Computed values

B1 Br1 Cl1 I1 (space group P21/m) | LDA (remark: doubtful: it includes the strain energy of another functional's geometry) | formation energy -0.69 eV per atom
Ru3 Si4 W1 (space group R3) | GGA-PBEsol (remark: without LO-TO splitting) | highest zone-center phonon frequency 435 cm⁻¹
Ba1 Ca1 Pd1 Sr2 (space group P4/mmm) | HSE12s | density of states within about 0.2 eV of the Fermi level 0.772 states/eV per atom
rhombohedral perovskite potassium niobium oxide, uniaxial strain ε = +1.5% along [11-20] | LDA | volume 12.5 Å³ per atom [measured: unstrained KNbO3 (P4mm): volume = 12.98 Å³/atom (diffraction)]
As1 Ca2 P1 Zn1 (space group Cmc21) | MACE-MPA-0 (machine-learned potential) | elastic Debye temperature 331.6 K
S3 Se3 Sn2 Ti1 (space group P3m1) | HSE06+D3(BJ) | bulk modulus 44 GPa
N4 Ta2 V1 Zr1 (space group P4mm) | r²SCAN (remark: not the ground state; doubtful) | volume 10.6 Å³ per atom
Cs1 I2 Na1 (space group P4/nmm) | r²SCAN | lowest optical phonon at the zone centre (negative if imaginary) 17.76 cm⁻¹
C1 N1 Ta1 V3 (space group Cm) | r2SCAN+SOC (remark: doubtful: the cells may differ in a second way, such as a distortion that only some of them made, so their differences needn't come from the stated change) | density of states within about 0.2 eV of the Fermi level 0.557 states/eV per atom
Ga5P2As3 (space group R3m) | PBE0+SOC | calculated band gap 2.32 eV [measured: GaAs0.6P0.4 (alloy, F-43m): band gap = 1.91 eV (300 K)]
Ca1 Ge1 Sr1 (space group F-43m) | PET-OMat-S (machine-learned potential) | volume 34.5 Å³ per atom [measured: Ca1 Ge1 Sr1 (Pnma): volume = 30.77 Å³/atom (diffraction)]
lutetium sesquitelluride (Lu2Te3) (space group P21/m) | vdW-DF2 | volume 36.8 Å³ per atom